Formula	Space group	Case	Method	Remark	Highest zone-center phonon [cm-1]	experiment
tetragonal LuScAl2O6	P4/mmm	-	MACE-MPA-0 (machine-learned potential)	without LO-TO splitting	844	-
orthorhombic BaSrSnTiO6	Pmm2	-	SevenNet-l3i5 (machine-learned potential)	without LO-TO splitting	729	-
normal spinel Mg2SnO4	Fd-3m	-	DFT-PBE	without LO-TO splitting	677	-
rhombohedral Al2PAs	R3m	-	PET-OMAD-S (machine-learned potential)	without LO-TO splitting	412	-
Sc4AlN5	R-3m	-	DFT-PBE	without LO-TO splitting	676	-
orthorhombic CaSrNb2O6	Pmm2	-	MACE-MPA-0 (machine-learned potential)	without LO-TO splitting	584	-
tetragonal CuBiO2	P4mm	-	SevenNet-l3i5 (machine-learned potential)	without LO-TO splitting	346	-
tetragonal Zr2Ni	I4/mcm	-	DFT-PBEsol	without LO-TO splitting	225	-
trigonal Se	P3121	+2.4% shear strain between [0001] and [11-20]	PBE+D3(BJ)	without LO-TO splitting	204	unstrained Se (trigonal, P3121): highest zone-centre phonon = 233 cm⁻¹ (vibrational spectroscopy)
SiGe	Pmma	at 3 GPa	SCAN	without LO-TO splitting	513	Si0.5Ge0.5 (diamond-type random alloy, Fd-3m): highest zone-centre phonon = 490 cm⁻¹ (film, 300 K, Raman scattering)
cubic K2SnCl6	Fm-3m	+1.5% biaxial strain in the (001) plane	PET-MAD-S 1.6 (machine-learned potential)	without LO-TO splitting	314	unstrained K2SnCl6 (Fm-3m): highest zone-centre phonon = 322 cm⁻¹ (powder, Raman spectroscopy)
LaIr3Ge2	P6/mmm	-	MACE-MPA-0 (machine-learned potential)	without LO-TO splitting	230	-
monoclinic AgCuAsS3	Cc	-	MACE-MPA-0 (machine-learned potential)	without LO-TO splitting	326	-
orthorhombic TaPtSi2	Pmn21	-	PET-MAD-S 1.6 (machine-learned potential)	without LO-TO splitting	378	-
lonsdaleite Ge	-	at 3 GPa	Tersoff (force field)	without LO-TO splitting	346	Ge (4-layer polytype, P63/mmc) at ambient pressure: highest zone-centre phonon = 299 cm⁻¹ (powder, Raman)
C15 HfZn2	Fd-3m	-	SevenNet-l3i5 (machine-learned potential)	without LO-TO splitting	253	-
trigonal CSi5	P31m	-	PET-OMat-S (machine-learned potential)	without LO-TO splitting	692	-
Sn2ZrSiO6	Amm2	-	MACE-MPA-0 (machine-learned potential)	without LO-TO splitting	866	-
Mo2S3Se	P3m1	-1.5% uniaxial strain along [1-100]	GFN1-xTB (tight binding)	doubtful: it relaxed to a cell whose proportions differ from the given one's by over 8%; without LO-TO splitting	401	-
nisbite (NiSb2)	-	+1.6% biaxial strain in the (010) plane	rev-vdW-DF2	without LO-TO splitting	225	-
tetragonal Ba3SrZr2Nb2O12	I4mm	-	SevenNet-0 (machine-learned potential)	without LO-TO splitting	754	-
monoclinic ZrHfO4	C2/m	-	DFT-PBEsol	without LO-TO splitting	768	-
tetragonal Ge2HfTiO6	I4mm	-	DFT-PBEsol	without LO-TO splitting	851	-
C40 CrSi2	-	+1.2% uniaxial strain along [0001]	PET-MAD-S 1.6 (machine-learned potential)	without LO-TO splitting	460	unstrained CrSi2 (P6422): highest zone-centre phonon = 456 cm⁻¹ (single crystal, 295 K, circularly polarised Raman)
In4PO4Cl	C2/m	-	SevenNet-l3i5 (machine-learned potential)	without LO-TO splitting	546	-
trigonal HfTi2CN2	P3m1	-	PET-OMat-S (machine-learned potential)	without LO-TO splitting	627	-
RuSi2	Fm-3m	on the lattice of CoSi2	DFT-PBE	without LO-TO splitting	380	-
orthorhombic BaSrSb	Imm2	-	MACE-MPA-0 (machine-learned potential)	without LO-TO splitting	109	-
trigonal LaY2ScO6	P3m1	-	MACE-MPA-0 (machine-learned potential)	without LO-TO splitting	613	-
orthorhombic SnSi3C2Ge2	Cmm2	-	PET-OMat-S (machine-learned potential)	without LO-TO splitting	712	-
monoclinic BaNaAgSnSe4	C2	-	r2SCAN+D3(BJ)	without LO-TO splitting	239	-
tetragonal PbAlAsSe	P4/mmm	-	DFT-PBE	without LO-TO splitting	176	-